Simulation summary

At the PBEsol level, BaPbSn2O6 [P4/mmm] shows a calculated smallest direct gap of 1.841 eV. Measurements on GaAl2N3 (alloy, P63mc) find a band gap of 4.87 eV (film, optical transmittance and reflectance). At the SCAN level, GaAl2N3 [P3m1] shows a calculated smallest direct gap of 3.372 eV. According to PBE0@PBE, SnGe3O8 [P3m1] (lattice fixed to that of SnSi3O8) has a calculated smallest direct gap of 5.870 eV. Measurements on SiC (F-43m) find a smallest direct gap of 6.0 eV (3C, 298 K). According to PBE, 3C-SiC [F-43m] has a calculated smallest direct gap of 4.542 eV. At the LDA level, SnSi4Ge5 [I-4] (+1.6% uniaxial strain along [001]) shows a calculated smallest direct gap of 1.082 eV. According to HSE06, an ultrathin sheet of ZnS has a calculated smallest direct gap of 3.833 eV. Experimentally, GaAs (F-43m) has a band gap of 1.4 eV (cubic, 298 K). According to revPBE, cubic GaAs has a calculated smallest direct gap of 0.552 eV. At the HSE06@PBE level, YLuTa2O8 [C2] (-1.2% biaxial strain in the (001) plane) shows a calculated smallest direct gap of 6.088 eV. Experiment gives Al0.5Ga1.5O3 (alloy, monoclinic beta, C2/m) a band gap of 5.15 eV (film, XPS energy loss onset). According to HSE06@PBE, Ga3AlO6 [Cm] (-3.6% uniaxial strain along [010]) has a calculated smallest direct gap of 4.467 eV. At the HSE06@PBE level, AlZr2NbO8 [I-4] (uniaxial strain ε = -3% along [001]) shows a calculated smallest direct gap of 4.990 eV. At the r2SCAN level, Cd3MgS3Se [P3m1] shows a calculated smallest direct gap of 1.568 eV. According to HSE06+D3(BJ), an ultrathin sheet of SnGeS4 has a calculated smallest direct gap of 1.993 eV.